FrAgCu2Se2 (space group C2/m)
functional: TM
average volume per atom: 30 Å³/atom

Sr2Cu2InSi (space group P4mm)
functional: r2SCAN+SOC
average volume per atom: 24 Å³/atom

In2Ga2AsP2Sb (space group P2), external pressure of 2 GPa
functional: DFT-PBEsol
average volume per atom: 25 Å³/atom

2H-AgAlO2, +2% [0001] uniaxial strain
functional: DFT-PBEsol
average volume per atom: 11 Å³/atom
experiment: unstrained AgAlO2 (P63/mmc): volume = 11.09 Å³/atom (diffraction)

HfRhNiCu (space group Pmmm), +1.6% biaxial strain in the (001) plane
functional: PET-OMat-S (machine-learned potential)
average volume per atom: 14 Å³/atom

Al4Se3S (space group Cm)
functional: HSE06+D3(BJ)
average volume per atom: 23 Å³/atom

Li3O (space group P-31m)
functional: HSEsol
average volume per atom: 14 Å³/atom

famatinite Cu3SbS4 (space group I-42m)
functional: hybrid DFT (HSE06)
average volume per atom: 20 Å³/atom
experiment: volume = 19.49 Å³/atom (diffraction)

Ge4SSeTe2 (space group R3m), external pressure of 6 GPa
functional: HISS
average volume per atom: 22 Å³/atom

CaLaZnIn (space group F-43m)
functional: MACE-MPA-0 (machine-learned potential)
average volume per atom: 28 Å³/atom

CaNi4O8 (space group R-3m), -0.5% uniaxial strain along [0001]
functional: DFT-PBEsol
average volume per atom: 12 Å³/atom

Rb2CaCd2Te4 (space group C2/m)
functional: DFT-PBEsol
average volume per atom: 35 Å³/atom

VPdAl2 (space group P4/mmm)
functional: DFT (LDA)
average volume per atom: 14 Å³/atom

NbMoPt4 (space group Pmmm)
functional: HISS
average volume per atom: 15 Å³/atom

ZnGe2 (space group Fm-3m)
functional: mBEEF
average volume per atom: 19 Å³/atom

Sn5S3Se2 (space group R-3m)
functional: DFT-PBEsol
average volume per atom: 25 Å³/atom

1T-TaS2 (space group P-3m1), +3.6% uniaxial strain along [11-20]
functional: DFT (LDA)
average volume per atom: 18 Å³/atom
experiment: unstrained TaS2 (Fmm2): volume = 35.06 Å³/atom (diffraction)

NiAu2In (space group P4/mmm)
functional: MS0
average volume per atom: 16 Å³/atom

TiW (space group Fd-3m)
functional: DFT (LDA)
average volume per atom: 15 Å³/atom

CaHfGa (space group P4/nmm)
functional: DFT-PBEsol
average volume per atom: 24 Å³/atom

trigonal Se
functional: r2SCAN+D3(BJ)
average volume per atom: 27 Å³/atom
experiment: volume = 26.10 Å³/atom (diffraction)

CuGaCl4 (space group I-4)
functional: BEEF-vdW
average volume per atom: 27 Å³/atom
experiment: CuGaCl4 (P-42c): volume = 24.90 Å³/atom (288 K, diffraction)

BaRuFeS6 (space group P-6m2)
functional: DFT-PBEsol
average volume per atom: 22 Å³/atom

NbCuNi6 (space group Cmmm)
functional: hybrid DFT (HSE06)
average volume per atom: 11 Å³/atom

VAu4 (space group C2/m)
functional: DFT-PBEsol
average volume per atom: 16 Å³/atom

SrPdO3 (space group P6_3mc)
functional: hybrid DFT (HSE06)
average volume per atom: 14 Å³/atom

K2AgF3 (space group Immm)
functional: r2SCAN+SOC
average volume per atom: 17 Å³/atom

CaWO4 (space group I41/a), +2% uniaxial strain along [001]
functional: MACE-MPA-0 (machine-learned potential)
average volume per atom: 14 Å³/atom
experiment: unstrained CaWO4 (I41/a): volume = 13.03 Å³/atom (diffraction)

Mg5ZnO6 (space group R32)
functional: WC
average volume per atom: 11 Å³/atom

Lu4SnC2Sb (space group P-6m2)
functional: AM05
average volume per atom: 20 Å³/atom

AgAlTe2 (space group P3m1)
functional: LAK
average volume per atom: 28 Å³/atom
experiment: AgAlTe2 (I-42d): volume = 29.31 Å³/atom (diffraction)

L12 TaIr3
functional: r2SCAN+SOC
average volume per atom: 15 Å³/atom
experiment: volume = 14.67 Å³/atom (diffraction)